First-principles data

When trigonal RbLiSnCl₆ [P312, trigonal] (pressurized to 4 GPa) is calculated with DFT-PBEsol, the mean electronic dielectric constant ε∞ is 3.146, the isotropically averaged refractive index n(λ → ∞) is 1.774 and the signed birefringence (nε − nω) is -0.061.

When trigonal GeSi₄C₅ [P3m1, trigonal] is calculated with AK13, the electron effective mass is 0.41 mₑ.

We ran HSE12s on tetragonal Ti₃MoCuNi [I4/mmm, tetragonal] and found that its mean atomic volume is 14.5 Å3/atom.

We ran DFT-PBEsol on orthorhombic Nb₂Cu₃ [Immm, orthorhombic] and found that its average DOS within approximately ±0.2 eV of the Fermi level is 0.707 states/eV per atom, its G_Hill is 38.68 GPa, its E_Hill is 108.3 GPa, its isotropic Poisson ratio (VRH) is 0.400, its longitudinal acoustic velocity (polycrystalline average) is 5.073 km/s and its speed of sound (shear waves, polycrystal) is 2.074 km/s.

When rhombohedral SiP [R3̄m, rhombohedral] is calculated with rev-vdW-DF2, the mean atomic volume is 20.3 Å3/atom. Experiment gives SiP (Cmc21) a volume of 20.64 Å³/atom (293 K, diffraction).

We ran DFT-PBEsol on GaAlPN [P3m1] and found that its min. optical phonon freq. at Γ (imag. as negative) is 110.4 cm⁻¹.

We ran PET-MAD-S 1.6 (machine-learned potential) on trigonal YCu₂P₂ [P3̄m1, trigonal] and found that its mean atomic volume is 16.9 Å3/atom.

When monoclinic Rb₂ThPbSeS₃ [Pm, monoclinic] is calculated with DFT-PBEsol, the electron effective mass is 0.77 mₑ.

When cubic Cs₂RuBr₆ [Fm3̄m, cubic] is calculated with PBEsol+SOC, the net spin moment is 0.22 Bohr magnetons per atom.

We ran rVV10 on triclinic PtS₂Cl₆ [P1̄, triclinic] and found that its min. optical phonon freq. at Γ (imag. as negative) is 59.26 cm⁻¹.

When hexagonal MgScZn [P6̄2m, hexagonal] is calculated with PET-OMat-S (machine-learned potential), the bulk modulus B is 60 GPa.

When Ca3AlGa2Si2TaO14 [C2] is calculated with DFT-HSE06, the highest zone-center phonon frequency of the computed cell is 1008 cm⁻¹ and the ΔH_mix relative to Ca₃Ga₃Si₂TaO₁₄ (P321) and Ca₃Al₃Si₂TaO₁₄ (P321) is 0.421 meV per atom.

When tetragonal La₃InO [P4/mmm, tetragonal] is calculated with MACE-MPA-0 (machine-learned potential), the mean atomic volume is 25.8 Å3/atom.

We ran BEEF-vdW on cubic SnGe₅N₈ [F4̄3m, cubic] and found that its electron effective mass is 0.14 mₑ.

When tetragonal SrZnSi [I4₁md, tetragonal] is calculated with DFT-r2SCAN, the mass density is 4.246 g/cm³, the average nearest-neighbor distance is 2.762 angstrom, the unit-cell parameter a is 4.367 angstrom, the lattice parameter c is 14.85 angstrom and the average distance from the Zn site to its 3 nearest neighbors is 2.499 angstrom. Measurements on SrZnSi (Ni2In type, P63/mmc) find a density of 4.13 g/cm³ (direct density measurement).

We ran r2SCAN+D3(BJ) on rhombohedral Rb₂ZrCl₆ [R3̄, rhombohedral] and found that its mean atomic volume is 28.5 Å3/atom. Measurements on Rb2ZrCl6 (Fm-3m) find a volume of 29.29 Å³/atom (diffraction).